Computed values

RhAl (Pm-3m), free-standing 1.12 nm thick (111) film, 13 atomic layers, both faces Al-terminated, 300 K, current along [1-21] / r2SCAN (remark: not checked against measurements) / Sharvin conductance per unit width 8.40 G₀/nm / area-normalized ballistic conductance 0.583 ×10¹⁵ S/m² / Sharvin conductance per unit area relative to the bulk value 1.37 / ratio of electrical conductivity to that of the bulk for a common constant relaxation time 0.953
scandium-doped wurtzite GaN (33.3% of cation sites), (0001) thin film under 0% biaxial strain, one quasirandom Ga32Sc16N48 supercell, monodomain state / r2SCAN (remark: the same calculation in r2SCAN+rVV10 missed its lab check) / d33,f along the film normal 6.95 pm/V
wurtzite AlN with C replacing N at the 180° domain wall on (10-10), zigzag IDB*, +2% biaxial strain perpendicular to c, q = -1, 93 Å² of wall per defect / r2SCAN+rVV10 (remark: not checked against measurements; uncorrected for its images' field, which can attract the wall) / binding energy of the defect to the domain wall, positive for attraction 0.032 eV / absolute difference in defect energy between the two domains 0.000 eV
Pca2_1 HfO2 (111) slab in vacuum (5 cation layers), c-axis polarization, 4 HF added to each side of the slab, in-plane cell area 45 Å² / r2SCAN+rVV10 (remark: not checked against measurements) / average cation–OH bond length for 3-fold coordinated OH on the positive polar surface 2.27 Å / average net Bader charge of 3-fold cation-coordinated OH at the positive polar surface -0.67 e / mean bond distance to the cation for 1-coordinate H2O on the positively polarised face 2.30 Å / mean Bader charge on H2O bonded to 1 cation at the positive polar face 0.05 e
a-In–Ga–Zn–O with cation ratio In:Ga:Zn = 1:1:4, Zn atom (bonded to 3 O; to 4 O without the defect; 2.36 Å from the defect) at an O vacancy holding one H (charge -1; as H on metal; the missing O was bonded to 1 Ga and 3 Zn; nearest metals Ga at 1.7 Å, Zn at 2.0 Å, Zn at 2.5 Å, Zn at 2.6 Å and Zn at 3.3 Å) / HSE06 on r2SCAN geometries (remark: such values missed their lab check; a learned potential made the glass; it may ionize in a larger cell; metals trap two of the electrons, and in HSE06 such forms are almost never as stable as charge +1; includes a lasting rearrangement of the glass) / C_Q(⁶⁷Zn) 38.6 MHz
4H-SiC (P63mc), Y on C's site, 4H polytype, quasi-cubic (k) C site, charge +2, 1 unpaired electron, Y relaxed off the site, no free-carrier scattering, 1e20 defects/cm³, averaged over directions / HSE06 (partly with r2SCAN force constants) + T-matrix and Boltzmann transport (remark: the same calculation in r2SCAN missed its lab check on dopants that give free carriers; leaves out scattering by the defect's spin or reorientation; from a small supercell, whose images affect the defect strongly) / LTC at 300 K with the defect modelled solely by its mass difference ΔM 188 W/m·K
low-density a-InGaZnO4 (ρ = 5.53 g/cm³), Ga atom (with a share of the trapped electrons; neighbours O at 1.80 and 1.89 Å; nearest metal Ga at 2.46 Å; 3.21 Å from the defect) at interstitial H (charge -1; as a hydroxyl; nearest metals Zn at 2.4 Å, Ga at 2.5 Å, In at 2.5 Å, In at 2.8 Å and Ga at 3.2 Å) / r2SCAN (remark: such values missed their lab check; a learned potential made the glass; metals trap two of the electrons, and in HSE06 such forms are almost never as stable as charge +1; includes a lasting rearrangement of the glass) / C_Q (e²qQ/h) of ⁷¹Ga 58.6 MHz / electric field gradient asymmetry parameter 0.79
Cu (Fm-3m), N-O pair (interstitial N and interstitial O), 108-site supercell, 2.67 Å apart, sharing 2 host neighbours, N beside 6 Cu, O beside 6 Cu / PBEsol on rescaled r2SCAN geometries (remark: not checked against measurements) / binding energy Eb (positive values indicate an attractive interaction) 0.018 eV
MnP-type iridium monosilicide (Pnma) / HSE06 (remark: not checked against measurements; the lattice has imaginary phonons at 295 K in one or more functionals) / total Fermi surface area, summed over both spins 17.2 Å⁻² / average Fermi velocity 6.29 ×10⁵ m/s / electronic density of states at the Fermi energy, N(EF) 0.247 states/(eV atom)
hafnium zirconate (Pc), O self-interstitial, polar orthorhombic phase, Hf and Zr in alternate (001) planes, charge -2, atom: O with 3 Zr at 2.09 to 2.85 Å, 1 Hf at 2.10 Å and 6 O at 2.30 to 2.70 Å, part of the defect / PBEsol ΔSCF on r2SCAN geometries (remark: such values missed their lab check) / ΔEB(O 1s) relative to the perfect-crystal O site average -1.06 eV
amorphous Si3N4 with 4.3 NH2 and 4.3 NH per nm², reaction N-H* + Hf(NMe2)4 → N-Hf(NMe2)3* + HNMe2 (Hf(NMe2)4 = tetrakis(dimethylamido)hafnium) at a full inhibitor layer of trichloro(propyl)silane (bound by Si(nPr)Cl3 + H* → SiC3H7Cl2* + HCl; 2.6 per nm²), 1.16 nm² cell / HSE06-D3(BJ)//r2SCAN+rVV10 (remark: not checked against measurements; its edge-sharing tetrahedra may be unusually reactive; one patch of a glass that a learned potential made; the separated products may be too high; the slab has a lower form) / overall reaction energy, separated reactants to separated products 0.06 eV
hafnium interstitial in amorphous Ta36Si14N50, relaxed from the largest voids, site-averaged / r2SCAN (remark: not checked against measurements; a learned potential made the glass; the glass settled further at some sites) / E_sol vs. bulk Hf -2.09 eV
bare molybdenum(110), Mo(CO)6 adsorbed on a full inhibitor layer of (dimethylamino)trimethylsilane (bound by SiMe3(NMe2) → SiC5H14N* + ½ H2; 2.0 per nm²), surface cell area 1.54 nm² / transition-state theory on optB88-vdW//r2SCAN+rVV10 (remark: not checked against measurements; it binds more strongly between the inhibitors; its electronic state is in doubt; with estimated vibrations) / log10 of the molecular desorption rate constant in s⁻¹ at 150 °C 12.6
gaseous AsF2, name: arsenic difluoride / ωB97X-D3(BJ) / harmonic vibrational frequency of mode 1 of 3 (ascending order) 271 cm⁻¹ / harmonic vibrational frequency of mode 2 of 3 (ascending order) 693 cm⁻¹ / harmonic vibrational frequency of mode 3 of 3 (ascending order) 726 cm⁻¹
the gas-phase dissociation BF3(SMe2)⁻ (in loosely held pieces) → BF2(SMe2)⁻ (as loosely held pieces) + F / ωB97M-V//ωB97X-D3(BJ) (remark: not checked against measurements) / energy of dissociation at 0 K 6.53 eV
8-formula-unit perovskite CaTiO3 cell containing 2 Sc in place of Ti and 1 vacant O site, most stable configuration found, fully relaxed, P1 symmetry, pseudocubic a ≤ b ≤ c / PBEsol (remark: not checked against measurements; the cell is polar, so this may be a frozen ferroelectric's response; includes local shifts around the defects) / polarization P from ionic displacements and formal charges 14.1 μC/cm2
SiCl4 adsorbed on GaN(10-10), with one OH on each top Ga and one H on each top N, coverage 1.01 per nm², intact / rev-vdW-DF2//r2SCAN+rVV10 (remark: not checked against measurements; at best metastable, as a reacted form is lower in r2SCAN+rVV10) / adsorption energy (negative if bound) -0.53 eV
titanium monoaluminide (P4/mmm), O bound to the Ti vacancy / r2SCAN (remark: not checked against measurements; run without spin, though r2SCAN would give the crystal moments) / log10 of the vacancy-to-host-atom ratio at which half of the oxygen is trapped at 100 °C -7.7 / log10 of the vacancy-to-host-atom ratio at which half of the oxygen is trapped at 400 °C -4.7 / log10 of the vacancy-to-host-atom ratio at which half of the oxygen is trapped at 800 °C -3.3
the gas-phase dissociative electron attachment e⁻ + TiF3(OH) → TiF3⁻ + OH / r2SCAN-D4//ωB97X-D3(BJ) (remark: not checked against measurements) / thermodynamic threshold (T = 0 K) 3.91 eV
magnesium monoxide, complex of a N substitutional on O and H at an interstitial site, energetically preferred configuration in each charge state / r2SCAN (remark: the pair may not be bound; not checked against measurements) / relaxation volume for q = -2, EF at the VBM 17.3 Å^3 / relaxation volume of the defect with charge -2, electron chemical potential at the CBM -2.3 Å^3 / (dE_f/dε_∥)_min over orientations, (001) biaxial strain, tension positive, q = -2, EF = E_VBM -275 meV/% / maximum dE_f/dε over defect orientations for biaxial tensile strain in the (001) plane, q = -2, EF at the VBM -237 meV/% / rate of change of the formation energy with uniaxial-stress tensile strain along [110], q = -2, Fermi energy at the valence band edge, lowest value over orientations -138 meV/% / maximum strain derivative of the defect formation energy over orientations, uniaxial tension along [110], charge state -2, Fermi level at the VBM -108 meV/%
solid Ga(PMe3)ClH2, molecular crystal structure, sp. gr. P21, primitive cell containing 2 f.u. / rev-vdW-DF2 / density 1.562 g/cm^3 / unique-axis cell parameter 9.561 Å / lowest optical phonon frequency at Γ 18 cm⁻¹
a parallel bilayer of HfSe2 on ZrSe2 sliding from AbC AbC to AbC BcA stacking, sites lettered from the bottom, anions in capitals, strained to a common lattice / r2SCAN+rVV10 (remark: not checked against measurements) / lattice parameter 3.769 Å / ε_biax(ZrSe2 layer) -0.59 % / ε_biax(HfSe2 layer) 0.55 % / electrostatic potential step change (top − bottom, in vacuum) -20.0 mV / 2D ferroelectric polarization (half the magnitude of the out-of-plane dipole change per area on switching) 0.088 pC/m / interlayer binding energy (in AbC AbC stacking) 17.71 meV/Å²
a-In–Ga–Zn–O with cation ratio In:Ga:Zn = 4:2:3, nearest metal to an H on metal at an O vacancy holding one H (charge -1; with two electrons trapped on metals) / r2SCAN ΔSCF (remark: not checked against measurements; a learned potential made the glass; without the cell's charged background, about 0.2 eV higher per unit of positive charge; most sites may ionize in a larger cell; some sites include a lasting rearrangement of the glass; most sites are probably less stable than at charge +1) / In 3d binding energy minus its mean value in the defect-free film (averaged over 5 In sites) 0.14 eV / lowest In 3d chemical shift from the mean indium binding energy in the defect-free film (5 sites where the atom is indium) -0.28 eV / In 3d core-level shift (CLS) from the mean In 3d BE of the defect-free film, maximum across the 5 sites that are In 0.53 eV
L12 trinickel aluminide / rev-vdW-DF2 (remark: only collinear orders in a small cell were searched) / net magnetisation per formula unit 0.71 μB / maximum atomic magnetic moment μ_max 0.24 μB; vs lab value: ordered moment 0.075 μB (cubic Cu3Au type (L1_2), for Ni, magnetisation)